Relaxed structures from a DFT study of Au on Ti's site in Pb2ZrTiO6 (R3m)

They can include metastable forms and reference structures, such as a clean host or a free molecule. Learned potentials proposed many of the starting structures, and made any amorphous part.

A periodic cell (AuO36Pb12Ti5Zr6, charge +1), relaxed in r2SCAN with forces of up to 0.36 eV/Å left:
60
Lattice="5.7339 -6.621 -4.7477 -2.867 8.2762 -4.7477 5.7339 6.621 4.7477" pbc="T T T"
O 4.274 2.316 -7.626
Au 2.867 1.65 -6.372
O 5.857 -1.671 -5.301
O 4.24 0.71 -5.278
O 3.003 3.309 -5.285
O 1.35 5.712 -5.267
O 7.076 5.691 -5.268
O 4.231 5.888 -5.3
Pb 5.752 3.307 -4.808
Zr 5.716 0.003 -3.869
Zr 2.873 4.942 -3.88
Zr 8.619 4.947 -3.894
O 7.259 -0.809 -2.865
O 5.638 1.749 -2.851
O 1.412 3.972 -2.852
O 7.171 3.96 -2.852
O 4.47 4.204 -2.854
O 2.748 6.678 -2.856
O 4.258 8.94 -2.879
O 1.543 9.089 -2.856
O 4.257 -0.992 -2.841
O 8.461 6.685 -2.82
O 7.287 9.153 -2.838
Pb 5.839 -3.22 -2.486
Pb 2.78 1.62 -2.497
Pb 8.552 1.697 -2.457
Pb 0.112 6.604 -2.465
Pb 5.667 6.574 -2.476
Ti 2.89 -1.676 -1.504
Ti 8.633 -1.659 -1.483
Ti -0.029 3.309 -1.506
Ti 5.719 3.297 -1.512
Ti 2.87 8.291 -1.503
O 2.872 -0.005 -0.563
O 8.655 -0.011 -0.558
O 1.342 2.345 -0.556
O 5.853 4.955 -0.564
O 4.242 7.356 -0.566
O 2.963 9.935 -0.56
O 4.214 12.52 -0.561
O 7.111 2.385 -0.534
O 9.989 2.538 -0.547
O 4.251 2.565 -0.529
O 1.402 7.514 -0.549
O 7.113 7.553 -0.512
Pb 0.11 0.048 -0.243
Pb 5.798 -0.031 -0.067
Pb 2.807 4.972 -0.059
Pb 8.553 4.991 -0.065
Pb 5.768 9.908 -0.06
Zr 2.928 1.67 0.837
Zr 8.595 1.66 0.854
Zr 5.688 6.599 0.858
O 2.693 3.395 1.881
O 8.417 3.395 1.897
O 4.268 5.629 1.906
O 7.27 5.84 1.884
O 5.643 8.343 1.895
O 4.434 10.767 1.883
Pb 5.817 3.345 2.284

A periodic cell (AuO78Pb26Ti12Zr13, charge +1), relaxed in r2SCAN:
130
Lattice="11.4679 -3.3105 4.7477 8.6009 1.6552 -9.4954 2.867 8.2762 9.4954" pbc="T T T"
O 9.964 2.37 -7.646
Au 8.582 1.658 -6.401
O 9.996 0.77 -5.313
O 12.874 0.832 -5.329
O 15.747 0.8 -5.314
O 7.114 0.89 -5.294
O 8.672 3.324 -5.31
Pb 11.431 3.316 -4.785
Zr 11.459 0.006 -3.871
Zr 17.161 0.015 -3.897
Zr 8.579 4.969 -3.873
O 12.963 -0.863 -2.877
O 15.672 -0.895 -2.883
O 18.713 -0.814 -2.862
O 5.674 1.748 -2.86
O 11.424 1.764 -2.873
O 17.134 1.761 -2.887
O 7.076 4.06 -2.873
O 10.127 4.14 -2.865
O 12.813 4.074 -2.86
Pb 8.563 1.637 -2.459
Pb 11.428 6.596 -2.455
Pb 14.334 1.674 -2.439
Ti 14.318 -1.648 -1.501
Ti 5.721 3.31 -1.511
Ti 11.444 3.299 -1.502
Ti 17.184 3.302 -1.504
O 2.83 0.005 -0.575
O 8.59 0.003 -0.578
O 14.334 0.003 -0.576
O 4.249 2.507 -0.56
O 7.128 2.46 -0.57
O 9.997 2.505 -0.573
O 12.867 2.465 -0.562
O 15.731 2.505 -0.575
O 18.606 2.465 -0.574
O 11.474 4.972 -0.551
O 17.202 4.964 -0.574
O 10.007 7.421 -0.584
O 12.854 7.493 -0.563
Pb 5.748 -0.024 -0.04
Pb 11.457 0.002 -0.037
Pb 17.201 -0.022 -0.042
Pb 14.316 4.946 -0.036
Pb 8.571 4.954 -0.045
Zr 2.897 1.675 0.848
Zr 11.446 6.598 0.848
Zr 14.32 1.648 0.878
Zr 8.584 1.652 0.87
Zr 17.191 6.608 0.871
O 11.418 -1.575 1.883
O 7.08 0.744 1.875
O 12.818 0.739 1.885
O 4.382 0.79 1.873
O 10.115 0.789 1.869
O 15.847 0.788 1.876
O 2.784 3.396 1.876
O 8.545 3.407 1.872
O 14.3 3.409 1.87
O 20.024 3.395 1.873
O 9.928 5.722 1.858
O 15.661 5.743 1.873
O 7.237 5.769 1.877
O 12.962 5.755 1.878
O 18.712 5.75 1.878
O 11.367 8.351 1.895
Pb 8.589 -1.662 2.293
Pb 14.321 -1.651 2.286
Pb 5.754 3.318 2.317
Pb 11.456 3.314 2.304
Pb 17.184 3.307 2.309
Pb 8.514 8.225 2.29
Pb 14.406 8.234 2.293
Ti 5.719 0.007 3.243
Ti 11.445 0.007 3.241
Ti 8.591 4.966 3.239
Ti 14.312 4.965 3.241
Ti 20.051 4.965 3.252
O 12.836 -0.904 4.182
O 10.005 -0.841 4.164
O 11.472 1.646 4.179
O 5.748 1.651 4.179
O 17.202 1.654 4.167
O 4.274 4.122 4.169
O 10.009 4.12 4.166
O 12.879 4.137 4.173
O 15.741 4.117 4.169
O 7.14 4.155 4.17
O 18.606 4.151 4.179
O 8.596 6.632 4.165
O 14.341 6.617 4.18
O 20.081 6.616 4.178
Pb 8.579 1.675 4.714
Pb 14.307 1.682 4.706
Pb 5.705 6.624 4.714
Pb 17.183 6.609 4.707
Pb 11.463 6.66 4.702
Zr 5.71 3.316 5.629
Zr 11.444 3.331 5.617
Zr 17.173 3.305 5.615
Zr 8.572 8.27 5.625
O 9.947 2.408 6.621
O 12.96 2.443 6.62
O 15.661 2.398 6.605
O 7.249 2.471 6.621
O 5.689 5.078 6.622
O 11.428 5.071 6.623
O 17.171 5.06 6.619
O 4.367 7.431 6.632
O 7.073 7.397 6.624
O 10.114 7.426 6.619
O 12.815 7.377 6.625
Pb 11.5 0.106 7.034
Pb 14.308 4.995 7.047
Pb 8.58 4.955 7.062
Ti 14.329 1.662 7.99
Ti 5.71 6.615 7.998
Ti 11.448 6.621 7.986
O 12.862 0.87 8.925
O 14.345 3.315 8.912
O 7.138 5.781 8.922
O 10.002 5.809 8.924
O 12.872 5.777 8.917
O 15.736 5.816 8.916
O 18.599 5.776 8.925
Pb 11.449 3.308 9.458
Zr 14.313 4.964 10.351
O 12.809 4.069 11.371
O 8.553 6.71 11.371
Pb 14.372 5.023 14.001

A periodic cell (AuO36Pb12Ti5Zr6, charge -3), relaxed in r2SCAN with forces of up to 0.13 eV/Å left:
60
Lattice="5.7339 -6.621 -4.7477 -2.867 8.2762 -4.7477 5.7339 6.621 4.7477" pbc="T T T"
Pb 2.892 1.65 -9.408
O 4.201 2.627 -7.776
O 4.354 0.058 -5.408
Au 3.471 1.834 -5.378
O 2.543 3.623 -5.391
O 6.138 -1.71 -5.281
O 7.094 5.679 -5.321
O 4.255 5.864 -5.327
O 1.353 5.943 -5.144
Pb 0.247 3.219 -4.921
Pb 5.968 3.279 -4.853
Zr 5.741 -0.071 -3.873
Zr 8.713 4.892 -3.89
Zr 2.97 5.008 -3.859
O 8.443 6.653 -3.026
O 7.148 9.104 -3.024
O 7.422 -0.752 -2.931
O 5.857 1.708 -2.889
O 1.431 4.055 -2.914
O 4.455 4.081 -2.885
O 1.561 9.117 -2.885
O 4.286 -0.897 -2.778
O 7.191 4.03 -2.838
O 2.774 6.73 -2.812
O 4.258 8.995 -2.78
Pb 5.752 -3.654 -2.655
O -1.26 4.265 -2.718
Pb 8.409 1.549 -2.513
Pb 2.759 1.554 -2.451
Pb 0.065 6.465 -2.496
Pb 6.169 6.916 -2.548
Ti 2.919 -1.675 -1.5
Ti 8.596 -1.665 -1.501
Ti 0.004 3.269 -1.512
Ti 5.717 3.381 -1.547
Ti 2.89 8.245 -1.486
O 2.922 0.027 -0.563
O 8.575 0.015 -0.586
O 1.494 2.479 -0.616
O 4.345 2.507 -0.608
O 7.152 2.453 -0.603
O 1.293 7.596 -0.595
O 2.832 9.929 -0.565
O 4.244 12.48 -0.599
O 10.075 2.635 -0.457
O 5.824 4.925 -0.497
O 6.796 7.597 -0.528
O 4.04 7.372 -0.344
Pb 5.641 -0.079 -0.065
Pb 2.804 4.908 -0.126
Pb 8.511 4.949 -0.11
Zr 2.948 1.676 0.818
Zr 8.481 1.704 0.834
Zr 5.664 6.624 0.885
O 2.818 3.435 1.846
O 7.317 5.869 1.846
O 8.567 3.411 1.947
O 5.715 8.391 1.938
O 4.33 5.606 2.007
Pb 5.674 3.443 2.315

A periodic cell (AuO36Pb12Ti5Zr6, atomic moments summing to 1 μB), relaxed in r2SCAN with forces of up to 0.22 eV/Å left:
60
Lattice="5.7339 -6.621 -4.7477 -2.867 8.2762 -4.7477 5.7339 6.621 4.7477" pbc="T T T"
O 4.253 2.46 -7.592
Au 2.867 1.638 -6.369
O 7.2 5.779 -5.353
O 5.67 -1.658 -5.302
O 4.324 0.781 -5.305
O 1.435 5.828 -5.275
O 4.342 5.891 -5.251
O 3.095 3.492 -5.236
Pb 2.942 -1.627 -4.822
Pb 5.522 3.271 -4.837
Zr 8.508 4.832 -3.952
Zr 5.791 -0.01 -3.907
Zr 2.802 4.98 -3.837
O 8.802 6.63 -3.077
O 4.166 -0.82 -2.878
O 5.553 1.753 -2.876
O 4.297 9.012 -2.918
O 1.576 9.083 -2.858
O 7.201 -0.884 -2.819
O 7.111 4.015 -2.787
O 1.353 4.066 -2.81
O 4.412 4.192 -2.84
O 2.972 6.744 -2.837
O 7.241 9.077 -2.827
Pb -0.213 6.42 -2.562
Pb 3.017 1.581 -2.495
Pb 8.747 1.587 -2.492
Pb 5.536 6.647 -2.505
Pb 5.926 -3.276 -2.436
Ti 2.922 -1.686 -1.522
Ti 8.648 -1.661 -1.503
Ti 0.042 3.273 -1.496
Ti 5.771 3.317 -1.515
Ti 2.805 8.249 -1.528
O 2.776 0 -0.559
O 8.647 0.021 -0.597
O 4.228 2.49 -0.572
O 9.965 2.551 -0.607
O 4.319 7.432 -0.589
O 3.048 9.917 -0.604
O 4.331 12.396 -0.6
O 1.352 2.447 -0.502
O 7.074 2.405 -0.506
O 5.667 4.912 -0.505
O 7.183 7.411 -0.486
O 1.487 7.482 -0.48
Pb 0.195 -0.137 -0.227
Pb 5.864 0.045 -0.088
Pb 2.953 4.935 -0.067
Pb 5.649 9.882 -0.083
Zr 8.675 1.66 0.831
Zr 5.77 6.615 0.825
Zr 2.935 1.64 0.851
O 4.179 5.774 1.845
O 4.421 10.777 1.819
O 2.777 3.407 1.877
O 8.558 3.423 1.861
O 7.181 5.714 1.931
O 5.588 8.365 1.895
Pb 5.909 3.317 2.22

A periodic cell (AuO78Pb26Ti12Zr13, atomic moments summing to 1 μB), relaxed in r2SCAN:
130
Lattice="11.4679 -3.3105 4.7477 8.6009 1.6552 -9.4954 2.867 8.2762 9.4954" pbc="T T T"
O 9.941 2.466 -7.598
Au 8.583 1.64 -6.361
O 7.149 0.737 -5.283
O 10.057 0.764 -5.323
O 12.911 0.824 -5.281
O 15.764 0.809 -5.309
O 8.68 3.506 -5.238
Pb 11.35 3.301 -4.783
Zr 11.473 -0.01 -3.872
Zr 17.2 0.005 -3.876
Zr 8.57 4.987 -3.812
O 15.654 -0.869 -2.893
O 5.703 1.764 -2.865
O 11.364 1.764 -2.892
O 17.156 1.756 -2.853
O 12.822 4.032 -2.866
O 12.956 -0.877 -2.843
O 18.651 -0.88 -2.801
O 7.059 4.105 -2.823
O 10.146 4.183 -2.839
Pb 11.434 6.582 -2.471
Pb 8.624 1.606 -2.445
Pb 14.386 1.674 -2.441
Ti 14.32 -1.643 -1.491
Ti 5.725 3.299 -1.487
Ti 11.467 3.275 -1.511
Ti 17.205 3.316 -1.492
O 8.59 0.009 -0.588
O 14.373 0.003 -0.562
O 12.868 2.424 -0.576
O 7.139 2.478 -0.557
O 10.001 2.484 -0.588
O 15.732 2.517 -0.57
O 11.517 4.932 -0.579
O 17.174 4.99 -0.572
O 10.023 7.411 -0.595
O 12.866 7.441 -0.624
O 2.784 -0.009 -0.547
O 4.267 2.476 -0.549
O 18.605 2.537 -0.527
Pb 5.746 -0.017 -0.008
Pb 11.469 0.005 -0.022
Pb 17.205 -0.008 -0.006
Pb 8.497 4.92 -0.024
Pb 14.372 4.936 -0.037
Zr 11.429 6.485 0.838
Zr 8.593 1.641 0.875
Zr 14.326 1.644 0.883
Zr 2.873 1.661 0.881
Zr 17.194 6.62 0.891
O 11.562 8.3 1.673
O 11.457 -1.549 1.894
O 4.387 0.798 1.896
O 7.087 0.75 1.869
O 10.127 0.808 1.877
O 12.812 0.774 1.881
O 15.853 0.792 1.885
O 2.802 3.407 1.907
O 8.542 3.403 1.869
O 14.295 3.408 1.871
O 20.017 3.466 1.891
O 9.928 5.718 1.905
O 15.694 5.711 1.883
O 7.241 5.762 1.873
O 13.02 5.781 1.874
O 18.727 5.793 1.893
Pb 8.549 -1.666 2.32
Pb 14.324 -1.674 2.319
Pb 11.443 3.22 2.331
Pb 5.736 3.273 2.327
Pb 17.178 3.305 2.328
Pb 8.525 8.242 2.329
Pb 14.24 8.154 2.281
Ti 5.69 -0.017 3.263
Ti 11.456 -0.029 3.27
Ti 14.306 4.942 3.252
Ti 8.581 4.956 3.263
Ti 20.053 4.959 3.261
O 10.011 -0.808 4.191
O 12.892 -0.824 4.191
O 17.214 1.646 4.2
O 5.758 1.651 4.17
O 11.475 1.661 4.18
O 4.272 4.134 4.194
O 7.132 4.128 4.169
O 9.996 4.11 4.186
O 12.872 4.136 4.173
O 15.737 4.098 4.18
O 18.599 4.162 4.186
O 8.545 6.603 4.202
O 14.339 6.606 4.184
O 20.073 6.623 4.194
Pb 8.566 1.655 4.72
Pb 14.295 1.654 4.732
Pb 5.716 6.606 4.717
Pb 17.218 6.627 4.716
Pb 11.442 6.671 4.718
Zr 5.7 3.291 5.624
Zr 11.442 3.317 5.634
Zr 17.165 3.311 5.636
Zr 8.578 8.273 5.642
O 7.238 2.446 6.62
O 9.928 2.439 6.639
O 15.665 2.421 6.632
O 12.978 2.46 6.627
O 5.738 5.069 6.606
O 11.449 5.071 6.63
O 17.191 5.066 6.636
O 4.375 7.416 6.627
O 7.055 7.434 6.646
O 10.092 7.386 6.639
O 12.79 7.409 6.616
Pb 11.509 0.03 7.118
Pb 8.585 4.951 7.065
Pb 14.313 4.981 7.066
Ti 14.33 1.675 8.013
Ti 5.718 6.6 7.994
Ti 11.449 6.61 7.994
O 14.365 3.348 8.918
O 7.142 5.795 8.939
O 10.015 5.809 8.936
O 12.894 5.797 8.923
O 15.762 5.826 8.944
O 18.635 5.794 8.918
O 12.87 0.953 8.971
Pb 2.932 8.12 9.321
Pb 11.464 3.301 9.47
Zr 14.322 4.972 10.376
O 12.828 4.082 11.387
O 8.592 6.724 11.384

A periodic cell (AuO36Pb12Ti5Zr6, charge -2, atomic moments summing to 0.9 μB), relaxed in r2SCAN with forces of up to 0.13 eV/Å left:
60
Lattice="5.7339 -6.621 -4.7477 -2.867 8.2762 -4.7477 5.7339 6.621 4.7477" pbc="T T T"
Pb 2.85 1.647 -9.37
O 4.353 2.355 -7.796
Pb 2.889 4.539 -7.224
Au 2.823 1.155 -5.519
O 4.794 0.993 -5.402
O 5.819 -1.671 -5.271
O 1.393 5.726 -5.314
O 7.139 5.715 -5.326
O 3.117 3.41 -5.227
O 4.283 5.97 -5.186
Pb 5.644 3.224 -4.875
Zr 8.596 4.924 -3.892
Zr 5.762 -0.06 -3.832
Zr 2.868 4.952 -3.841
O 7.279 9.312 -2.98
O 4.213 -0.917 -2.894
O 7.174 3.936 -2.855
O 1.394 3.975 -2.869
O 8.365 6.633 -2.875
O 2.7 6.745 -2.891
O 7.342 -0.79 -2.835
O 5.593 1.741 -2.843
O 4.432 4.217 -2.783
O 4.268 8.918 -2.842
O 1.495 9.079 -2.805
Pb -0.021 6.862 -2.591
Pb 8.653 1.725 -2.473
Pb 5.764 6.643 -2.512
Pb 2.864 1.578 -2.417
Ti 2.904 -1.673 -1.528
Ti 8.563 -1.669 -1.479
Ti 5.742 3.333 -1.546
Ti 0.003 3.361 -1.505
Ti 2.865 8.235 -1.488
O 6.58 7.758 -0.659
O 3.061 -0.004 -0.588
O 8.678 0.019 -0.567
O 1.397 2.423 -0.586
O 7.137 2.446 -0.585
O 9.944 2.638 -0.584
O 5.949 4.98 -0.566
O 3.003 9.906 -0.58
O 4.271 12.498 -0.566
O 4.321 2.587 -0.541
O 4.138 7.22 -0.535
O 1.52 7.431 -0.467
Pb 5.721 -0.1 -0.073
Pb 8.56 4.804 -0.076
Pb 2.836 5.099 -0.083
Pb 5.728 9.963 -0.078
Zr 8.52 1.633 0.834
Zr 2.932 1.741 0.834
Zr 5.696 6.611 0.906
O 8.431 3.435 1.858
O 4.258 5.586 1.866
O 7.29 5.889 1.898
O 5.555 8.381 1.882
O 4.404 10.793 1.907
O 2.745 3.379 1.964
Pb 5.705 3.381 2.334

A periodic cell (AuO36Pb12Ti5Zr6, charge +1), relaxed in HSE06 with forces of up to 0.24 eV/Å left:
60
Lattice="5.7339 -6.621 -4.7477 -2.867 8.2762 -4.7477 5.7339 6.621 4.7477" pbc="T T T"
O 4.21 2.42 -7.608
Au 2.858 1.649 -6.394
O 5.729 -1.676 -5.314
O 4.28 0.804 -5.32
O 2.866 3.294 -5.306
O 1.411 5.795 -5.313
O 4.302 5.799 -5.315
O 7.156 5.801 -5.315
Pb 2.869 -1.615 -4.757
Pb 5.697 3.294 -4.758
Pb 2.878 8.264 -4.752
Zr 5.735 0.003 -3.864
Zr 2.851 4.942 -3.875
Zr 8.589 4.934 -3.873
O 4.214 -0.894 -2.87
O 7.218 -0.884 -2.868
O 5.702 1.752 -2.873
O 1.337 4.079 -2.863
O 4.384 4.107 -2.868
O 7.08 4.072 -2.864
O 2.868 6.683 -2.877
O 8.592 6.72 -2.865
O 1.505 9.028 -2.88
O 4.214 9.032 -2.88
O 7.255 9.062 -2.86
Pb 2.866 1.642 -2.451
Pb 5.746 -3.204 -2.436
Pb 8.629 1.657 -2.423
Pb 0.061 6.577 -2.423
Pb 5.609 6.556 -2.446
Ti 2.858 -1.666 -1.486
Ti 8.609 -1.664 -1.474
Ti -0.008 3.302 -1.485
Ti 5.737 3.295 -1.493
Ti 2.852 8.288 -1.481
O 2.812 -0.007 -0.582
O 8.615 -0.009 -0.576
O 1.387 2.434 -0.567
O 4.281 2.47 -0.562
O 10.036 2.454 -0.571
O 5.705 4.944 -0.581
O 1.431 7.444 -0.574
O 4.27 7.437 -0.582
O 7.164 7.445 -0.565
O 2.859 9.928 -0.561
O 4.281 12.428 -0.568
O 7.143 2.463 -0.55
Pb 2.863 4.967 -0.004
Pb 5.745 9.907 -0.007
Zr 2.899 1.663 0.863
Zr 8.575 1.664 0.873
Zr 5.725 6.614 0.854
O 2.847 3.403 1.864
O 8.572 3.399 1.875
O 4.226 5.742 1.874
O 7.218 5.73 1.876
O 5.7 8.352 1.875
O 4.365 10.701 1.874
Pb 5.762 3.356 2.319
Pb 5.764 6.658 4.549

A periodic cell (AuO36Pb12Ti5Zr6, net moment 1 μB), relaxed in HSE06 with forces of up to 0.11 eV/Å left:
60
Lattice="5.7339 -6.621 -4.7477 -2.867 8.2762 -4.7477 5.7339 6.621 4.7477" pbc="T T T"
O 4.392 2.263 -7.81
Au 2.858 1.649 -6.378
O 5.75 -1.678 -5.325
O 4.24 0.736 -5.28
O 2.971 3.336 -5.318
O 1.37 5.768 -5.295
O 7.081 5.752 -5.267
O 4.242 5.853 -5.31
Pb 2.907 -1.637 -4.778
Pb 5.67 3.335 -4.759
Pb 2.985 8.246 -4.762
Zr 5.727 0.01 -3.887
Zr 2.842 4.956 -3.879
Zr 8.59 4.951 -3.879
O 4.208 -0.969 -2.895
O 7.201 -0.874 -2.892
O 5.606 1.733 -2.868
O 1.347 3.987 -2.88
O 7.085 4.009 -2.855
O 4.378 4.118 -2.888
O 2.786 6.69 -2.872
O 4.278 8.964 -2.856
O 1.578 9.08 -2.895
O 7.285 9.12 -2.86
O 8.491 6.655 -2.794
Pb 5.904 -3.214 -2.454
Pb 2.989 1.71 -2.48
Pb 0.016 6.67 -2.46
Pb 8.701 1.702 -2.433
Pb 5.673 6.639 -2.39
Ti 2.918 -1.661 -1.502
Ti 8.655 -1.647 -1.468
Ti 0.011 3.323 -1.492
Ti 5.782 3.321 -1.496
Ti 2.835 8.28 -1.485
O 2.882 0.005 -0.643
O 8.589 0.002 -0.57
O 1.348 2.404 -0.572
O 4.253 2.517 -0.62
O 9.967 2.545 -0.558
O 5.699 4.926 -0.553
O 1.363 7.49 -0.588
O 2.915 9.929 -0.565
O 7.095 2.444 -0.516
O 4.133 7.35 -0.525
O 6.877 7.506 -0.507
O 4.237 12.505 -0.54
Pb 0.256 0.053 -0.201
Pb 2.855 5.028 -0.018
Pb 5.753 9.845 -0.009
Zr 2.989 1.706 0.834
Zr 8.642 1.65 0.869
Zr 5.706 6.586 0.901
O 2.73 3.375 1.899
O 8.446 3.38 1.902
O 4.16 5.665 1.899
O 7.203 5.738 1.891
O 5.539 8.334 1.914
O 4.358 10.725 1.881
Pb 5.924 3.33 2.316

A periodic cell (AuO36Pb12Ti5Zr6, charge -1), relaxed in HSE06:
60
Lattice="5.7339 -6.621 -4.7477 -2.867 8.2762 -4.7477 5.7339 6.621 4.7477" pbc="T T T"
O 1.648 2.585 -7.62
Au 2.891 1.689 -6.33
O 5.81 -1.683 -5.302
O 3.024 3.369 -5.264
O 1.401 5.775 -5.292
O 4.242 5.909 -5.292
O 4.204 0.702 -5.215
O 7.085 5.741 -5.242
Pb 2.974 -1.646 -4.789
Pb 5.679 3.381 -4.754
Zr 5.749 0.034 -3.911
Zr 2.845 4.968 -3.866
Zr 8.612 4.981 -3.847
O -1.1 8.705 -3.284
O 4.302 -1.062 -2.939
O 7.249 -0.823 -2.9
O 5.594 1.737 -2.855
O 1.373 3.978 -2.86
O 4.415 4.179 -2.881
O 2.743 6.729 -2.856
O 1.705 9.226 -2.936
O 7.121 4.001 -2.841
O 8.46 6.681 -2.756
O 4.377 8.922 -2.779
Pb 3.049 1.698 -2.52
Pb -0.024 6.685 -2.522
Pb 5.873 -3.164 -2.44
Pb 8.72 1.723 -2.414
Pb 5.719 6.689 -2.383
Pb 3.032 11.548 -2.398
Ti 2.936 -1.631 -1.504
Ti 8.658 -1.638 -1.452
Ti 0.044 3.333 -1.481
Ti 5.802 3.359 -1.475
Ti 2.831 8.268 -1.475
O 3.128 0.048 -0.761
O 4.261 2.591 -0.661
O 8.634 0.02 -0.555
O 1.356 2.392 -0.557
O 1.275 7.595 -0.635
O 2.97 9.971 -0.56
O 7.084 2.438 -0.474
O 9.958 2.612 -0.523
O 5.723 4.941 -0.521
O 6.559 7.59 -0.493
O 4.275 12.604 -0.488
O 3.954 7.301 -0.418
Pb 0.231 0.059 -0.131
Pb 5.853 -0.006 -0.027
Pb 2.878 5.057 -0.017
Pb 5.766 9.809 -0.028
Zr 3.03 1.755 0.804
Zr 8.665 1.666 0.893
Zr 5.715 6.577 0.967
O 8.44 3.376 1.942
O 4.169 5.614 1.922
O 7.296 5.817 1.891
O 4.362 10.777 1.93
O 2.718 3.36 1.95
O 5.481 8.345 1.962

A periodic cell (AuO36Pb12Ti5Zr6, charge -2, net moment 1 μB), relaxed in HSE06 with forces of up to 0.13 eV/Å left:
60
Lattice="5.7339 -6.621 -4.7477 -2.867 8.2762 -4.7477 5.7339 6.621 4.7477" pbc="T T T"
Pb 2.845 1.655 -9.333
O 4.365 2.325 -7.626
Au 3.305 1.892 -5.577
O 4.342 0.215 -5.405
O 2.443 3.666 -5.402
O 7.09 5.684 -5.362
O 5.964 -1.767 -5.252
O 4.286 5.845 -5.285
O 1.402 5.99 -5.241
Pb 2.927 -1.628 -4.811
Pb 0.16 3.201 -4.817
Pb 5.93 3.341 -4.761
Zr 5.793 -0.024 -3.861
Zr 8.697 4.882 -3.917
Zr 2.909 5.027 -3.842
O 8.377 6.597 -3.015
O 1.553 9.139 -2.952
O 7.139 9.115 -3.041
O 4.273 -0.964 -2.895
O 7.343 -0.847 -2.883
O 5.666 1.714 -2.915
O 1.383 4.02 -2.892
O 7.104 4.015 -2.907
O 4.375 4.077 -2.904
O 2.758 6.761 -2.845
O 4.222 9.025 -2.793
Pb 5.428 -3.378 -2.555
Pb -0.002 6.624 -2.469
Pb 6.158 6.885 -2.467
Pb 8.743 1.602 -2.414
Pb 2.916 1.699 -2.383
Ti 2.845 -1.652 -1.49
Ti 8.528 -1.671 -1.478
Ti 0.018 3.319 -1.485
Ti 5.743 3.386 -1.522
Ti 2.91 8.22 -1.499
O 8.614 0.013 -0.603
O 2.978 0.06 -0.631
O 1.448 2.416 -0.598
O 4.295 2.544 -0.618
O 7.117 2.479 -0.603
O 10.007 2.574 -0.552
O 5.774 4.954 -0.564
O 1.331 7.513 -0.617
O 2.759 9.926 -0.594
O 4.293 12.445 -0.563
O 6.971 7.582 -0.455
O 4.129 7.427 -0.434
Pb 5.565 -0.035 -0.064
Pb 2.885 4.968 -0.018
Zr 8.442 1.68 0.839
Zr 2.852 1.679 0.852
Zr 5.746 6.591 0.921
O 2.88 3.413 1.857
O 4.249 5.67 1.898
O 7.299 5.766 1.873
O 5.615 8.35 1.918
O 8.674 3.373 1.962
O 4.405 10.797 1.989
Pb 5.543 3.318 2.32

A periodic cell (AuO36Pb12Ti5Zr6, charge -3), relaxed in HSE06:
60
Lattice="5.7339 -6.621 -4.7477 -2.867 8.2762 -4.7477 5.7339 6.621 4.7477" pbc="T T T"
Pb 2.874 1.661 -9.396
O 4.238 2.574 -7.824
Au 2.337 1.937 -5.382
O 3.294 3.679 -5.373
O 5.687 -1.67 -5.328
O 4.742 0.976 -5.298
O 1.447 5.834 -5.288
O 7.181 5.885 -5.339
O 4.344 5.995 -5.216
Pb 5.556 3.15 -4.875
Zr 5.728 -0.035 -3.856
Zr 8.486 4.89 -3.926
Zr 2.83 5.027 -3.834
O 7.018 8.849 -3.085
O 8.817 6.617 -3.048
O 4.15 9.167 -2.979
O 7.197 -1.043 -2.894
O 4.141 -0.805 -2.886
O 4.288 3.939 -2.863
O 1.334 4.106 -2.903
O 5.895 1.695 -2.839
O 7.019 4.219 -2.768
O 2.986 6.756 -2.835
O 1.446 8.967 -2.749
Pb 5.978 -3.453 -2.56
Pb 8.51 1.652 -2.492
Pb -0.406 6.801 -2.531
Pb 5.852 6.798 -2.525
Pb 2.816 1.719 -2.39
Ti 2.931 -1.663 -1.484
Ti 8.581 -1.647 -1.506
Ti -0.01 3.354 -1.509
Ti 5.696 3.384 -1.516
Ti 2.861 8.223 -1.492
O 8.422 0.107 -0.721
O 2.83 -0.047 -0.561
O 4.34 2.35 -0.595
O 10.075 2.491 -0.578
O 1.476 2.592 -0.61
O 7.174 2.609 -0.594
O 7.103 6.828 -0.627
O 4.468 7.593 -0.642
O 2.906 9.93 -0.6
O 4.362 12.306 -0.629
O 5.462 4.832 -0.463
O 1.758 7.343 -0.368
Pb 5.867 -0.026 -0.066
Pb 2.821 5.009 -0.061
Pb 8.552 4.991 -0.043
Pb 5.563 9.991 -0.037
Zr 8.58 1.733 0.783
Zr 3.002 1.655 0.86
Zr 5.683 6.618 0.895
O 4.079 5.822 1.81
O 2.828 3.365 1.947
O 8.622 3.397 1.89
O 7.155 5.626 1.871
O 5.759 8.362 1.863
O 4.32 10.663 1.856
Pb 5.907 3.355 2.296
